| crystal | space group | system | method | remark | top zone-centre optical mode [cm^-1] | experimental value |
|---|---|---|---|---|---|---|
| Ce2N2Se | P-3m1 | - | DFT-PBEsol | without LO-TO splitting | 460 | - |
| CaF2 | Fm-3m | +2% biaxial strain in the (110) plane | DFT-PBEsol | without LO-TO splitting | 316 | unstrained CaF2 (fluorite, Fm-3m): highest zone-centre phonon 320 cm⁻¹ (Raman spectroscopy) |
| LiNi2P2 | I4/mmm | +4.5% biaxial strain in the (001) plane, other dimensions held | DFT-PBEsol | without LO-TO splitting | 397 | - |
| Mn4ZrHf | F-43m | +1% axial strain in the [110] direction | DFT-PBEsol | without LO-TO splitting | 329 | - |